Simulation summary

When GeSb2Se4 (R3m) is calculated with HSE06 hybrid DFT, the computed least direct gap is 0.32 eV.

We ran HSE06 hybrid DFT on Al5 As3 S1 Se2 (Pmm2) and found that its computed least direct gap is 2.53 eV, its computed band gap with spin-orbit coupling is 2.50 eV, its density is 3.48 g/cm³ and its energy above competing phases is 16 meV/atom.

When Ca1 Ge1 Se2 (Pm) is calculated with HSE06 hybrid DFT, the computed least direct gap is 1.13 eV.

We ran r2SCANh on Ca1 Ga1 Li1 N2 (P2₁/c) and found that its computed least direct gap is 3.52 eV, its computed band gap with spin-orbit coupling is 3.52 eV, its density is 4.13 g/cm³ and its energy above competing phases is -42 meV/atom. When Ca1 Ga1 Li1 N2 (monoclinic) is measured, the density is 4.042 g/cm³ (173 K, calculated from X-ray cell).

We ran HSE06 hybrid DFT on Ba1 Gd1 K1 O6 W1 (F4̄3m) and found that its computed least direct gap is 3.91 eV and its computed band gap with spin-orbit coupling is 3.85 eV.

We ran r2SCAN+rVV10 on As2 Ga2 Te5 (C2/m) and found that its computed least direct gap is 0.47 eV.

We ran HSE06 hybrid DFT on NaNO2 (Imm2) and found that its computed least direct gap is 4.59 eV. Experimentally, NaNO2 (Imm2) has an optical gap of 3.22 eV (77 K, optical absorption onset).

We ran HSE06 hybrid DFT on Cd1 K1 Nd1 Te3 (Cmcm) (remark: 4f levels left out) and found that its computed least direct gap is 2.20 eV.

We ran HSE06 hybrid DFT on Pb2 Sn1 Sr1 Te4 (R3̄m) and found that its computed least direct gap is 1.17 eV.

We ran HSE06 hybrid DFT on Zn3Ga2Se6 (C2) and found that its computed least direct gap is 2.13 eV, its computed band gap with spin-orbit coupling is 2.03 eV, its density is 5.09 g/cm³ and its energy above competing phases is 14 meV/atom.

When Sr4(CN2)N2 (Pnma) is calculated with HSE06 hybrid DFT, the computed least direct gap is 2.31 eV, the computed band gap with spin-orbit coupling is 2.21 eV, the density is 4.08 g/cm³ and the energy above competing phases is -2 meV/atom.

We ran HSE06 hybrid DFT on Be3 Te4 Zn1 (P4̄3m) and found that its computed least direct gap is 2.70 eV and its computed band gap with spin-orbit coupling is 2.39 eV.

We ran B3LYP on O6 Sn1 Ti2 (P3̄1m) and found that its computed least direct gap is 4.18 eV, its computed band gap with spin-orbit coupling is 3.70 eV, its density is 5.23 g/cm³ and its energy above competing phases is 72 meV/atom.

When Ru1 Se2 (Pa3̄) is calculated with HSE06 hybrid DFT, the computed least direct gap is 1.41 eV.

When BeCdGe2As4 (I-4) is calculated with HSE06 hybrid DFT, the computed least direct gap is 1.10 eV, the computed band gap with spin-orbit coupling is 0.90 eV, the density is 5.24 g/cm³ and the energy above competing phases is 41 meV/atom.

We ran HSE06 hybrid DFT on KFeO2 (I-42d) and found that its computed least direct gap is 4.68 eV.

We ran HSE06 hybrid DFT on TiVMoSe4 (Cm) and found that its computed least direct gap is 0.39 eV.

When B2 Ga2 O7 Sr1 (Cmcm) is calculated with r2SCANh, the computed least direct gap is 5.91 eV, the computed band gap with spin-orbit coupling is 5.82 eV, the density is 4.31 g/cm³ and the energy above competing phases is 8 meV/atom.

We ran r2SCAN0 on type-I clathrate Ge₁₉Sb₄I₄ and found that its computed least direct gap is 2.55 eV, its computed band gap with spin-orbit coupling is 2.41 eV, its density is 6.13 g/cm³ and its energy above competing phases is 5 meV/atom. When Ge19Sb4I4 (phase not stated) is measured, the band gap is 1.16 eV (298 K). When Ge19Sb4I4 (phase not stated) is measured, the density is 6.1 g/cm³ (X-ray density from lattice parameters).

When CaTaO2N (Pmc21) is calculated with HSE06 hybrid DFT, the computed least direct gap is 2.82 eV, the computed band gap with spin-orbit coupling is 2.71 eV, the density is 7.23 g/cm³ and the energy above competing phases is 13 meV/atom. Measurements on CaTaO2N (orthorhombic perovskite, Pnma) find a band gap of 2.47 eV (powder, UV-vis diffuse reflectance). Measurements on CaTaO2N (perovskite, Pnma) find a band gap of 2.4 eV.

When O8 Ti3 Zn2 (P6₃mc) is calculated with r2SCANh, the computed least direct gap is 3.77 eV, the density is 4.75 g/cm³ and the energy above competing phases is 43 meV/atom. As measured, ZnTi1.5O4 (alloy, spinel, Fd-3m) has a density of 4.52 g/cm³ (X-ray density).

We ran r2SCANh on O7 Sc2 Ti2 (C2/m) and found that its computed least direct gap is 5.31 eV, its density is 3.46 g/cm³ and its energy above competing phases is 10 meV/atom.

When α-Zr₂O(PO₄)₂ (C2/m) is calculated with r2SCAN meta-GGA, the computed least direct gap is 5.05 eV.

We ran HSE06 hybrid DFT on enargite-type Cu₃PS₄ and found that its computed least direct gap is 2.38 eV.